Computed values

Within r²SCAN, orthorhombic SiC (silicon carbide) (space group #44) (remark: doubtful: it includes the strain energy of another functional's geometry) is found to have a formation energy from the elements of 0.34 eV atom⁻¹. In experiments on SiC (phase not stated), the formation enthalpy is -65.3 kJ/mol (298 K, marked uncertain). white tin (tin) was studied in r²SCAN, where its atomic volume equals 27.5 A^3/atom. When Sn (I41/amd) is measured, the volume is 27.06 Å³/atom (298 K, diffraction). Within GGA-PBEsol, Ba2PbP2 (space group Cmc21) is found to have a formation energy from the elements of -0.77 eV atom⁻¹. PbCdSnH2 (space group P3m1) was studied in r²SCAN, where its effective mass of electrons equals 0.80 m₀. Within GGA-PBEsol, an atomically thin sheet of Hf2S3Se is found to have an electron affinity of 5.19 eV. Within GGA-PBE, CsRbCl2 (space group P-3m1) is found to have an effective mass of electrons of 0.42 m₀. Within rev-vdW-DF2, rhombohedral HfTiSe4 (space group #166) (P = 6 GPa) is found to have a density of electronic states g(E) within roughly 0.2 eV on either side of the Fermi level of 0.530 states/eV per atom. Within r²SCAN, tetragonal TaMoN (space group #129) (-2.25% isotropic strain within the (110) plane) is found to have an atomic volume of 12.0 A^3/atom. Experimentally, unstrained TaMoN (P4/nmm) has a volume of 12.34 Å³/atom (diffraction). Within SevenNet-l3i5 (machine-learned potential), KTaO3 (space group Pm-3m) (+2% biaxial strain in the (001) plane, other dimensions held) is found to have a lowest zone-center optical phonon frequency (negative if imaginary) of -209.6 cm-1. Within MACE-MPA-0 (machine-learned potential), tetragonal MoP (molybdenum phosphide) (space group #109) (at the lattice parameters of TaP) (remark: without LO-TO splitting) is found to have a highest optical phonon frequency at Γ of 281 cm-1. In the lab, unstrained MoP (P-6m2) shows a highest zone-centre phonon of 409 cm⁻¹ (single crystal, Raman at room temperature). tetragonal RbPbI2Br (space group #123) (P = 3 GPa) was studied in DFT-LDA, where its direction-averaged hole mass m_h (harmonic mean) equals 0.084 m₀. Within PBE+D3(BJ), trigonal Zn3SSeTe (space group #156) (-1.5% isotropic strain within the (0001) plane) is found to have an atomic volume of 22.8 A^3/atom. rhombohedral InSbSe3 (space group #160) (+0.75% isotropic strain within the (0001) plane) was studied in rVV10, where its atomic volume equals 27.5 A^3/atom. Within DFT-LDA, tetragonal Ca2MgMoO6 (space group #87) (remark: doubtful: it includes the strain energy of another functional's geometry) is found to have a formation energy from the elements of -2.97 eV atom⁻¹. Within GW (G0W0@PBE), InBN2 (space group P-4m2) (+1.5% uniaxial strain along [110], other dimensions held) is found to have a computed E_g (direct) of 1.289 eV. Within GGA-PBEsol, tetragonal KLaAu4O8 (space group #82) (+2% biaxial strain in (001), no Poisson relaxation) is found to have a computed E_g of 1.52 eV.